First-principles data

At the an optimally tuned hybrid with spin-orbit coupling level, Li₂SbS₃ [P1̄, triclinic] shows a calculated bandgap of 3.1 eV.

According to derived from r2SCAN and from the RPA on formation and cohesion (on r2SCAN's orbitals), tetragonal LaC2 [I4/mmm] has a RPA formation energy minus that of the density functional of 0.042 eV atom⁻¹.

At the DFT (r2SCAN) level, BeSc₂Si [P2₁/m, monoclinic] shows a compression modulus of 90 GPa.

At the DFT (r2SCAN) level, Ga₃FeMn₂ [Cmce, orthorhombic] shows a compression modulus of 113 GPa.

According to AFQMC on the volume (against r2SCAN), chalcopyrite copper aluminum sulfide has a relative change in cell volume on going from DFT to auxiliary-field QMC of 0.7 %.

At the r2SCAN+rVV10 level, Fe₅Ge₂ [R3̄m, rhombohedral] shows a mean atomic volume of 12 Å^3/atom.

According to hybrid DFT (HSE06), HfMoN2 [Pnma] has a total magnetic moment per atom of 0.0 μB per atom.

At the DFT (r2SCAN) level, ZnRhHf [Cmcm, orthorhombic] shows a compression modulus of 166 GPa.

At the r2SCAN+rVV10 level, Nb₃CoS₆ [P6₃22, hexagonal] shows a mean atomic volume of 17 Å^3/atom.

According to diffusion Monte Carlo on cohesion (with LDA's fixed nodes), Al₄Y₄O₁₁ [P1, triclinic] has a DMC atomization energy per atom of 6.81 eV atom⁻¹.

According to r2SCAN+rVV10, Al₂Sr₃As₄ [C2/c, monoclinic] has a ΔEf of -1.2 eV atom⁻¹.

According to DFT (PBEsol), Nb2Cr2C3 [C2/m] has a crystallographic density Dx of 7.21 g cm⁻³, an energy above the convex hull of competing phases of 12 meV per atom and an electronic density of states at the Fermi level N(EF) of 0.53 per eV per atom.

According to DFT (r2SCAN), SrRuO4 [I41/a] has a shear modulus μ of 27 GPa and a tensile modulus of 73 GPa.

At the r2SCAN+U level, V₁₆Bi₃O₃₂ [P1, triclinic] shows a crystallographic density Dx of 5.57 g cm⁻³ and an energy above the convex hull of competing phases of 13 meV per atom.

At the hybrid DFT (HSE06) level, Mg₂CaSb₂ [P3̄m1, trigonal] shows a calculated bandgap of 1.4 eV.

According to r2SCAN+rVV10, the (100) surface of Tl3S2 [P21/m] has a surface energy of 0.3 J/m².

According to DFT (PBEsol), Ni2SbTe [P-6m2] has a ΔEf of -0.3 eV atom⁻¹.

At the AFQMC on cohesion (with the RPA's size correction) level, aluminium arsenate (AlAsO₄) [I4₁md, tetragonal] shows an auxiliary-field QMC cohesive energy E_coh of 5.17 eV atom⁻¹ and a fraction of the cohesive energy due to electron correlation of 44.4 %.

At the DFT (r2SCAN) level, Sn₃La₅ [P6₃/mcm, hexagonal] shows a crystallographic density Dx of 6.27 g cm⁻³, an energy above the convex hull of competing phases of -10 meV per atom, a cohesive energy of 4.51 eV atom⁻¹ and an electronic density of states at the Fermi level N(EF) of 0.57 per eV per atom.

According to hybrid DFT (HSE06), 2H-molybdenum(IV) selenide has a calculated bandgap of 1.4 eV. In experiments on it, the band gap is 1.1 eV (2H, bulk, indirect).

At the DFT (r2SCAN) level, Fe₅Mn₃ (111) [Cmmm, orthorhombic] shows a surface energy of 2.3 J/m².

At the DFT (r2SCAN) level, alpha-stannous tungstate shows a calculated bandgap of 1.5 eV. When it is measured, the band gap is 1.7 eV (α, orthorhombic).

According to DFT (r2SCAN), Ba₂PI (101̄4) [R3̄m, rhombohedral] has an ionization potential (IP) of 3.4 eV.

At the DFT (r2SCAN) level, ThGeSe [I4/mmm, tetragonal] shows a compression modulus of 94 GPa.

According to DFT (r2SCAN), Fe₂Zn₂OTe₃ (102) [P4̄m2, tetragonal] (remark: perhaps lowered by a distortion) has a surface energy of 0.3 J/m².

At the DFT (r2SCAN) level, ZrRhGa5 [P4/mmm] shows a calculated bandgap of 0.0 eV.

At the DFT (r2SCAN) level, Ta₃Zr₂Ge₄ [P2₁/c, monoclinic] shows a crystallographic density Dx of 10.77 g cm⁻³, an energy above the convex hull of competing phases of -54 meV per atom, a cohesive energy of 6.32 eV atom⁻¹ and an electronic density of states at the Fermi level N(EF) of 0.33 per eV per atom.

At the DFT (r2SCAN) level, CuGaSeS [I212121] shows a band gap temperature coefficient near 300 K at fixed lattice (r2SCAN phonons) of -0.133 meV/K.

At the r2SCAN+rVV10 level, Hg₅Te₄S (101̄1) [R3m, rhombohedral] shows a surface energy of 0.3 J/m².

According to DFT (r2SCAN), MoBiO₄ [Pna2₁, orthorhombic] has a ΔEf of -1.8 eV atom⁻¹.

According to PBE0, X2 phase yttrium monosilicate has a calculated direct gap Eg^dir of 7.21 eV, a calculated Eg^SOC of 7.21 eV, a crystallographic density Dx of 4.42 g cm⁻³ and an energy above the convex hull of competing phases of -34 meV per atom. When it is measured, the optical gap is 6.69 eV (8 K) and the density is 4.54 g/cm³.

At the DFT (r2SCAN) level, antifluorite lithium sulphide (110) [Fm3̄m, cubic] shows a surface energy of 0.5 J/m².